First-principles data

We ran GW (G0W0 from PBE) on 2H-WSe2 (space group P63/mmc) (+0.8% [1-100] uniaxial strain) and found that its calculated bandgap is 1.21 eV. Measurements on WSe2 (P63/mmc) find a band gap of 1.2 eV (n-type).
We ran HSE06@PBE on LuBiAl2O6 (space group R3) (biaxial ε∥ = -2.4%, (0001) plane) and found that its calculated bandgap is 4.39 eV.
When Zr2O3Te (space group Pmm2) is calculated with PBEsol, the calculated bandgap is 0.19 eV.
We ran HSE06@PBE on CdSnO3 (space group Pnma) and found that its calculated bandgap is 2.46 eV. Measurements on it find a band gap of 3.0 eV (powder).
When ordered SnS0.5Se0.5 (space group Pmn21) is calculated with LDA, the calculated bandgap is 0.45 eV.
When Ni4In (space group P-6m2) is calculated with PBEsol, the calculated bandgap is 0.00 eV.
We ran GW (G0W0 from PBE) on TiSiO4 (space group Cmmm) (biaxial ε∥ = +1.6%, (010) plane) and found that its calculated bandgap is 2.74 eV.
When AlBN2 (space group Cm) (-1.6% biaxial strain in the (100) plane) is calculated with LDA, the calculated bandgap is 2.94 eV.
We ran r2SCAN+rVV10 on NbTi2S6 (space group P-3m1) (at 3 GPa) and found that its calculated bandgap is 0.00 eV.
We ran SCAN on AlBiFe2O6 (space group R3) (-0.75% [0001] uniaxial strain) and found that its calculated bandgap is 1.25 eV.
We ran revTPSS on Cu2ZnPbO4 (space group P-3m1) and found that its calculated bandgap is 0.00 eV.
We ran PBE0@PBE on cubic perovskite YAlO3 (space group Pm-3m) and found that its calculated bandgap is 5.42 eV.
We ran LDA on AlB3N2P2 (space group P3m1) (at 1.5 GPa) and found that its calculated bandgap is 0.00 eV.
We ran HSE06 on a 2D form of InSe (-2% in-plane biaxial strain) and found that its calculated bandgap is 2.55 eV.
When InSbO4 (space group P3121) is calculated with vdW-DF-cx, the calculated bandgap is 1.75 eV.
When MgMo4Al (space group C2/m) is calculated with PBE+SOC, the calculated bandgap is 0.00 eV.